First-principles data

When In2AlP3 (space group P-3m1) (-3% biaxial strain in the (0001) plane, other dimensions held) is calculated with vdW-DF3-opt2, the calculated band gap is 0.00 eV.

When InZn2AgO4 (space group I-42m, tetragonal) is calculated with PBEsol+U, the calculated band gap is 0.00 eV.

We ran HSEsol on L12 titanium trialuminide and found that its calculated band gap is 0.00 eV. As measured, TiAl3 (phase not stated) has a band gap of 0 eV (metallic, no gap).

When ordered Ge0.25Si0.75 (space group P-6m2, hexagonal) (-1% biaxial strain in the (0001) plane) is calculated with GFN1-xTB (tight binding), the calculated band gap is 0.24 eV.

When CsCl-type CsI (space group Pm-3m) (at 2 GPa) is calculated with HSE06, the calculated band gap is 5.00 eV. Measurements on CsI (Pm-3m) at ambient pressure find a band gap of 6.14 eV (9 K, three-photon spectroscopy).

We ran GGA-PBEsol on SnInAg10 (space group C2/m, monoclinic) (-3% biaxial strain in the (001) plane) and found that its calculated band gap is 0.00 eV.

When Be5Sc (space group P6/mmm) is calculated with GGA-PBEsol, the calculated band gap is 0.00 eV.

We ran HSE06 on BSi2Bi (space group I-42d, tetragonal) and found that its calculated band gap is 0.00 eV.